Computed values

[rigid-ion Morse (force field)] TiSiO4 [I-4]: volume = 20 Å³/atom
[SevenNet-l3i5 (machine-learned potential)] RuMnO4 (ruthenium manganese oxide) [Pmmm], (001) plane strained biaxially by -3%: volume = 10 Å³/atom
[vdW-DF-C09] Sn3CdO4 [C2/m]: volume = 16 Å³/atom
[MACE-MPA-0 (machine-learned potential)] HfTiO4 [P4/mmm]: volume = 10 Å³/atom
[rev-vdW-DF2] Ge2Ga2Se5 [P-3m1], 2 GPa: volume = 21 Å³/atom
[DFT (PBE)] δ-TaN: volume = 11 Å³/atom [experimental value: TaN (P6/mmm): volume 11.28 Å³/atom (diffraction)]
[DFT (LDA)] Ti2ZrMoSi4 [Pm], +3.6% uniaxial strain along [100]: volume = 15 Å³/atom
[optB88-vdW] WPtSe4 [P2/m], at 0.5 GPa: volume = 23 Å³/atom